Calculated properties

Crystal	Symmetry	Case	Method	Result	expt.
CoPt3	C2/m	parallel spins	r2SCAN	electronic density of states near the Fermi level (within about 0.4 eV) 0.908 states/eV per atom; spin polarization ratio near the Fermi energy -34.04 %; maximum spin magnetic moment on a single atom 2.238 μ_B	CoPt3 (Pm-3m): ordered moment 1.64 μB (for Co, polarized neutron diffraction)
TaSn3S8	P-3m1	-0.5% (0001) biaxial strain	rev-vdW-DF2	electronic density of states near the Fermi level (within about 0.4 eV) 0.192 states/eV per atom; E(ε) − E(0) 0.576 meV/atom; half-trace of the in-plane stress tensor (compression negative) -0.802 GPa	-